We ran r²SCAN on NbFeB in I41/amd and found that its magnetization M is 0.72 μB/atom.

When BaZnSi in P63/mmc is calculated with r²SCAN, the V/N is 26.9 Å³/atom. Measurements on it find a volume of 26.90 Å³/atom (diffraction).